First-principles data

At the GGA-PBEsol level, CsCl-type TlI (space group No. 221) shows an average volume per atom of 35.4 A^3/atom. Experimentally, it has a volume of 36.99 Å³/atom (diffraction).

At the GGA-PBEsol level, a (010) slab of orthorhombic NiSb2 (nickel antimonide) (space group No. 58) (thickness t = 15.9 Å) (remark: doubtful: it includes the strain energy of another functional's geometry) shows a surface formation energy of 0.96 J m⁻².

According to GGA-PBE, orthorhombic Co2NiSi6 (cobalt nickel silicide) (space group No. 71) has a unit-cell edge length a of 3.794 angstrom, a b-axis lattice constant of 5.384 angstrom and a c lattice constant of 11.39 angstrom.

At the GGA-PBE level, orthorhombic Sc2GaN3 (scandium gallium nitride) (space group No. 36) (remark: doubtful: it includes the strain energy of another functional's geometry) shows a formation energy per atom of -1.25 eV/atom.

At the GGA-PBEsol level, the (001) surface of Cu2Sb-type MnAlGe (space group P4/nmm) (17.5 Å film) shows a magnetic moment per atom of 0.68 Bohr magnetons per atom.

At the GGA-PBE level, the orthorhombic Co-Ni-Al compound CoNiAl2(100) surface (space group No. 51) (thickness t = 4.0 Å) (remark: doubtful: the average over energy may be far from the value at the Fermi level itself, and can even change the other way) shows a DOS near E_F (about ±0.2 eV) of 0.798 states/eV per atom.

At the GGA-PBEsol level, the rhombohedral ordered ZnSe0.2Te0.8(11-20) surface (space group No. 160) (thickness t = 4.2 Å) shows an E_vac − E_VBM of 5.44 eV.

At the GGA-PBEsol level, a neutral S-site vacancy (V_S) in a sheet of H2Al2SO3 (supercell of 32 atoms) shows a height difference Δz between the highest and lowest atoms of 5.731 angstrom, an average outward relaxation of the first-neighbor shell around the defect of -1.411 angstrom and a max. displacement of host atoms of 1.588 angstrom.

According to SevenNet-0 (machine-learned potential), a (001) slab of orthorhombic Hf2NbN3 (hafnium niobium nitride) (space group No. 71) (thickness t = 14.2 Å) has a surface formation energy of 2.31 J m⁻².

At the GGA-PBEsol level, the hexagonal ordered Hf0.25Zr0.75(11-20) surface (space group No. 187) (thickness t = 6.4 Å) shows a surface formation energy of 1.89 J m⁻².

At the GGA-PBEsol level, cubic ordered Al0.75Ga0.25As (space group No. 215) shows a theoretical density of 4.067 g/cm3, an average nearest-neighbor distance of 2.461 angstrom, a unit-cell edge length a of 5.686 angstrom and a mean separation ⟨d⟩ between aluminum and its 4 closest neighbors of 2.460 angstrom.

According to AM05, the (100) surface of WMoSi4 (space group C2/m) (15.6 Å film) (remark: doubtful: it includes the strain energy of another functional's geometry) has a surface formation energy of 2.87 J m⁻².

At the PBE+D3(BJ) level, monoclinic ordered Sn0.5Si0.5O2 (space group No. 4) (remark: doubtful: it includes the strain energy of another functional's geometry) shows a formation energy per atom of -2.05 eV/atom.

At the MACE-MPA-0 (machine-learned potential) level, rhombohedral Au2InSnSb2 (gold indium tin antimonide) (space group No. 160) (remark: doubtful: it relaxed to a cell whose proportions differ from the given one's by over 8%) shows an average volume per atom of 26.3 A^3/atom.

At the LDA level, O-site Cl (Cl_O) (site 1 of 2) in tetragonal BaZrO3 (barium zirconium oxide) (space group No. 140) (1-in-18 replacement) (remark: doubtful: it includes the strain energy of another functional's geometry) shows an energy of substitution of 4.26 eV.

According to HSE06@PBE, the zinc blende CdTe(110) surface (space group No. 216) (thickness t = 9.4 Å) has a CBM depth below vacuum of 3.69 eV. Experimentally, CdTe (F-43m) has an electron affinity of 4.28 eV (p-type).

At the PBE+D3(BJ) level, the tetragonal ordered Cd0.5Zn0.5Te(110) surface (space group No. 122) (thickness t = 11.1 Å) shows a CBM depth below vacuum of 3.61 eV.

At the rev-vdW-DF2 level, trigonal ordered Zr0.5Hf0.5Cl3 (space group No. 162) shows an average volume per atom of 25.7 A^3/atom.

According to r²SCAN+D3(BJ), ilmenite-type NaNbO3 (space group No. 148) has an elastic modulus C44 of 33.77 GPa, an isotropic Poisson ratio (VRH) of 0.287, a polycrystalline longitudinal sound velocity of 5.934 km s⁻¹, a polycrystalline transverse sound velocity of 3.241 km s⁻¹ and an elastic Debye temperature θ_D of 462.5 K.

At the GGA-PBE level, Au-site Cd (Cd_Au) in rhombohedral Au-Ag compound AuAg (space group No. 166) (Cd doping level: 25%) (remark: doubtful) shows a per-atom volume change ΔV/V_0 of 1.736 %.

According to r²SCAN, the D019 YAl3(0001) surface (thickness t = 6.8 Å) (remark: doubtful: it includes the strain energy of another functional's geometry) has a surface formation energy of 1.27 J m⁻².

According to r²SCAN, a neutral Al-on-vanadium antisite defect (Al_V) in tetragonal V2AlO4 (vanadium aluminum oxide) (space group No. 141) (supercell of 28 atoms) (remark: doubtful) has a DOS near E_F (about ±0.4 eV) of 0.198 states/eV per atom and a degree of spin polarisation around E_F of -32.76 %.

According to LDA, a sheet of β-GaSe (space group P63/mmc) (2 layers) has a calculated band gap of 1.33 eV. When GaSe (P63/mmc) is measured, the band gap is 2.3 eV (film, 3 layers, 77 K, scanning tunnelling spectroscopy).

At the revTPSS level, a neutral Al interstitial in BaFe2Al9 (space group P6/mmm) (24-atom cell, from the pure elements) (remark: doubtful: it includes the strain energy of another functional's geometry) shows a defect formation energy of 1.31 eV.

At the HSE level, monoclinic Sc3YAl2N6 (scandium yttrium aluminum nitride) (space group No. 5) (remark: doubtful: it includes the strain energy of another functional's geometry) shows an energy of mixing ΔE_mix (reference states: ScYN2 and ScAlN2, both in space group C2) of 70.64 meV atom⁻¹.

At the LDA level, the B2 RuSi(110) surface (thickness t = 4.2 Å) shows a work function of 5.18 eV.

At the GGA-PBEsol level, Mn substituting for Ga (site 1 of 4) in InGa2N3 (space group P3m1) (1 in 12) (remark: doubtful: the moment doesn't fit the electron count, so bands are partly filled on this k-mesh) shows a total magnetization of the cell of 3.87 Bohr magnetons and a maximum atom-resolved spin moment of 3.387 Bohr magnetons.

At the r²SCAN level, monoclinic Ru2IrNiSi8 (ruthenium iridium nickel silicide) (space group No. 10) shows a formation energy per atom of -0.36 eV/atom.

According to r²SCAN+D3(BJ), rhombohedral Ta-W compound Ta3W4 (space group No. 146) has a DOS near E_F (about ±0.4 eV) of 0.567 states/eV per atom.

At the GGA-PBE level, N-site C (C_N) (site 2 of 4) in monoclinic GeSi2N4 (space group No. 11) (C doping level: 12.5%) shows a total magnetization of the cell of 1 Bohr magnetons and a maximum atom-resolved spin moment of 0.224 Bohr magnetons.

At the SevenNet-0 (machine-learned potential) level, a neutral Zn vacancy (site 1 of 3) in MgZnO2 (space group P3m1) (36-atom cell, from the pure elements) shows a defect formation energy of 5.51 eV.

According to GGA-PBE, a (110) slab of tetragonal YSc4N5 (yttrium scandium nitride) (space group No. 87) (thickness t = 15.3 Å) has a calculated minimum direct energy gap of 0.339 eV.